Calculated properties

Ba1 O9 Sr2 Ti3 in #123 / HSE03 / calculated band gap 2.9 eV
tetradymite-type Sb2SeTe2, (0001) in-plane biaxial strain of -1.6% / HSE06 / calculated band gap 0.0 eV; vs observed: unstrained Sb2SeTe2 (R-3m): band gap = 0.34 eV (296 K, optical transmission)
ZnIn2Se4 in I-4, +2% biaxial strain in the (001) plane / PBE / calculated band gap 1.1 eV; vs observed: unstrained ZnIn2Se4 (defect chalcopyrite, I-4): band gap = 1.82 eV (photoelectric)
BaTiO3 in Amm2 / PBE / calculated band gap 2.3 eV; vs observed: BaTiO3 (perovskite, P4mm): band gap = 3.3 eV (approximate)
Au1 Cu2 Pd1 Sn2 in #107 / WC / calculated band gap 0.0 eV
Ge1 Li4 O1 S3 in #36 / HSE06@PBE / calculated band gap 2.9 eV
MoAlB MAB phase, at 15 GPa / SCAN / calculated band gap 0.0 eV; vs observed: MoAlB (Cmcm) at ambient pressure: band gap = 0 eV (metallic, no gap)
beta-Si3N4, (0001) in-plane biaxial strain of +2.4% / revPBE+D3(BJ) / calculated band gap 4.2 eV; vs observed: unstrained Si3N4 (amorphous): band gap = 5.0 eV (298 K)
Ga1 N3 Y2 in #139 / LDA (VWN) / calculated band gap 0.6 eV
cotunnite-type SnCl2 in #62, (100) in-plane biaxial strain of +1.5% / vdW-DF / calculated band gap 3.2 eV; vs observed: unstrained SnCl2 (Pnma): band gap = 3.9 eV (300 K, diffuse reflectance)
ScGaSe2Te in R3m / LDA / calculated band gap 0.0 eV
rock salt NbN, at 4 GPa / r2SCAN / calculated band gap 0.0 eV; vs observed: NbN (δ, cubic, Fm-3m) at ambient pressure: band gap = 0 eV (a metal, no gap)
Hf1 O4 Si1 in #5 / PBEsol0 / calculated band gap 7.1 eV; vs observed: Hf1 O4 Si1 (amorphous): band gap = 6.0 eV
ordered Mg0.5Zn0.5Sc2O4 in #216, ε_[001] = +2.4%, uniaxial / rev-vdW-DF2 / calculated band gap 3.5 eV
Ge5 Si7 in #156, (10-10) in-plane biaxial strain of -1.5% / HSE06 (remark: doubtful: the result may owe much to the strain of another method's geometry) / calculated band gap 0.5 eV
C2 Ta1 V1 in #166 / PBE / calculated band gap 0.0 eV
zinc-blende SiGe in F-43m / PBE0@PBE / calculated band gap 1.7 eV; vs observed: Si0.5Ge0.5 (alloy, amorphous): optical gap = 1.43 eV (film, hydrogenated a-Si,Ge:H, about 50 at.% Ge, magnetron sputtered, Tauc plot)
CsCl-type TiRu, at 1.5 GPa / PBE / calculated band gap 0.0 eV; vs observed: TiRu (B2, Pm-3m) at ambient pressure: band gap = 0 eV (a metal, no gap)
ordered PbSe0.5S0.5 in #99 / r2SCAN / calculated band gap 0.5 eV; vs observed: PbSe0.5S0.5 (alloy, Fm-3m): band gap = 0.33 eV (300 K)
Nb1 O12 Ti5 in #12 / PBEsol / calculated band gap 0.0 eV
Na3 Nb1 O8 in #121, (001) in-plane biaxial strain of +2% / HSE06@PBE / calculated band gap 5.1 eV
Pb3Si3N8 in R3 / PBE / calculated band gap 0.3 eV
As2 Ge1 O1 Si1 in #9, (100) plane strained biaxially by -3.6%, remaining dimensions unchanged / HSE06@PBE / calculated band gap 1.0 eV
wurtzite BP in #186 / r²SCAN0 / calculated band gap 2.6 eV; vs observed: BP (F-43m): band gap = 2.2 eV (powder, optical spectroscopy)